Simulation summary

* Li3GaN2 (I41/amd): DFT (PBEsol) volume per atom 11.3 Å3/atom; vs measured: Li3GaN2 (Ia-3): volume = 9.20 Å³/atom (diffraction)
* epsilon-iron monosilicide: PET-OMAD-S (machine-learned potential) volume per atom 10.7 Å3/atom
* B2 MnNi (Pm-3m): DFT (PBEsol) volume per atom 11.9 Å3/atom; vs measured: volume = 13.23 Å³/atom (diffraction)
* Ga5AlAs6 (Cm), under biaxial strain of -0.5% in the (001) plane: DFT (PBE) volume per atom 23.8 Å3/atom
* hafnium monosilicide (Cmmm): DFT (PBEsol) volume per atom 16.9 Å3/atom; vs measured: HfSi (Pnma): volume = 16.97 Å³/atom (diffraction)
* MgCdNF (P3m1): PBE+D3(BJ) volume per atom 15.3 Å3/atom
* ordered MoSe1.5Te0.5 (Imm2), under biaxial strain of +1.5% in the (010) plane: PBE+D3(BJ) volume per atom 21.4 Å3/atom
* B2 W0.5Mo0.5: DFT (PBEsol) volume per atom 15.5 Å3/atom
* zinc blende boron nitride, uniaxial [110] strain of -1.2%: non-SCC DFTB (tight binding) volume per atom 6.3 Å3/atom; vs measured: unstrained BN (F-43m): volume = 5.91 Å³/atom (diffraction)
* Hf3CN (R-3): PET-OMat-S (machine-learned potential) volume per atom 14.4 Å3/atom
* Be3MgO4 (Pm): MACE-MPA-0 (machine-learned potential) volume per atom 8.3 Å3/atom
* cuprite-type aurous oxide: r2SCAN meta-GGA volume per atom 17.7 Å3/atom
* InSbPAs (Pmm2), under biaxial strain of -1.5% in the (010) plane: PET-OMAD-S (machine-learned potential) volume per atom 21.7 Å3/atom
* LuInTe2 (I4/mcm): SevenNet-0 (machine-learned potential) volume per atom 35.2 Å3/atom
* Ni2Pd (P-3m1): SevenNet-l3i5 (machine-learned potential) volume per atom 12.7 Å3/atom
* ordered NbAs0.25P0.75 (Cc), ordered Cc structure with 38% unlike-atom pairs: DFT (PBE) volume per atom 16.4 Å3/atom
* 6R-calcium disilicide: rVV10 volume per atom 22.2 Å3/atom; vs measured: CaSi2 (P-3m1): volume = 22.25 Å³/atom (diffraction)
* Nb2WCN2 (P3m1), uniaxial [0001] strain of +0.8%: DFT (PBE) volume per atom 10.9 Å3/atom
* chromium disulfide (Fd-3m): DFT-LDA volume per atom 16.2 Å3/atom
* tantalum diarsenide (C2/m), under biaxial strain of -0.8% in the (010) plane: DFT (PBEsol) volume per atom 17.5 Å3/atom
* ordered Hf0.5Ti0.5GeO4 (Pmm2), uniaxial [010] strain of +1%: PBE+D3(BJ) volume per atom 11.2 Å3/atom
* Na3Ag3O2I2 (P-4m2), under biaxial strain of +2% in the (001) plane: MACE-MPA-0 (machine-learned potential) volume per atom 21.0 Å3/atom
* tungsten dinitride (P-6m2), uniaxial [1-100] strain of +2%: optB88-vdW volume per atom 9.8 Å3/atom; vs measured: unstrained WN2 (R-3m): volume = 13.18 Å³/atom (diffraction)
* Zn3As2 (Pn-3m): AM05 volume per atom 20.0 Å3/atom; vs measured: volume = 19.61 Å³/atom (diffraction)
* SbWAs3 (R-3c): DFT (PBEsol) volume per atom 20.7 Å3/atom
* ordered ZnTe0.5S0.5 (P-4m2): PET-OMAD-S+D3(BJ) (machine-learned potential) volume per atom 22.6 Å3/atom
* LaYAl2O6 (Imm2): DFT (PBE) volume per atom 10.8 Å3/atom
* TaWRu (Amm2): DFT (PBEsol) volume per atom 15.6 Å3/atom
* niobium iron antimonide half-Heusler: DFT-LDA volume per atom 16.8 Å3/atom
* indium mononitride, under biaxial strain of -2% in the (10-10) plane: DFT (PBE) volume per atom 15.7 Å3/atom; vs measured: unstrained InN (P63mc): volume = 15.39 Å³/atom (diffraction)
* ordered Sn0.5Ge0.5Se0.25Te0.75 (Cm), uniaxial [001] strain of -0.75%: DFT (PBE) volume per atom 29.5 Å3/atom
* calcite-type cadmium(II) carbonate: r2SCAN meta-GGA volume per atom 11.6 Å3/atom; vs measured: volume = 11.39 Å³/atom (diffraction)